HSE12s gives Al6N2P3As (space group Cm, no. 8) a computed minimum direct energy gap of 1.195 eV.
PET-MAD-S 1.6 (machine-learned potential) predicts that Ge2Hg2S3Te (space group Cm, no. 8) (remark: without LO-TO splitting) has a maximum zone-center phonon frequency (no LO-TO splitting) of 287 cm-1.
r2SCAN meta-GGA gives In3Sc2P5 (space group R-3m, no. 166) a mean atomic volume of 20.1 Å³ per atom.
optB88-vdW predicts that Sr12Ag2InGa (space group Cmmm) has an electronic DOS in a window of about ±0.4 eV centered on the Fermi energy of 0.905 states/eV per atom.
MEAM (force field) predicts that Pt3Cu2 (space group R-3m) (at 10 GPa) has a mean atomic volume of 13.5 Å³ per atom.
PET-OMat-S+D3(BJ) (machine-learned potential) predicts that AgCdSbS4 (space group I-4, no. 82) has a ΔEf of -0.27 eV atom⁻¹.
DFT (PBEsol) predicts that CsCl-type AgSc has a mean atomic volume of 19.4 Å³ per atom. Measurements on it find a volume of 19.86 Å³/atom (diffraction).
r2SCAN meta-GGA predicts that AgCu2Al (space group Pm, no. 6) has an electronic DOS in a window of about ±0.2 eV centered on the Fermi energy of 0.271 states/eV per atom.
HSE06+D3 predicts that C5H10N2S2 (space group C2/c) has a computed minimum direct energy gap of 4.748 eV.
DFT (PBEsol) gives AuCrS2 (space group P2/c, no. 13) (remark: not the ground state) a frequency of the lowest Γ-point optical mode (negative values denote imaginary frequencies) of 52.05 cm-1.
EAM (force field) predicts that Pt3PdNi4 (space group P4mm, no. 99) (remark: without LO-TO splitting) has a maximum zone-center phonon frequency (no LO-TO splitting) of 268 cm-1.
r2SCAN meta-GGA gives Sc4RuCo (space group I422, no. 97) (at 4 GPa) a lattice constant a of 6.233 Å, a c of 5.695 Å, a density of 5.101 g/cm3 and a mean nearest-neighbor separation of 2.700 Å.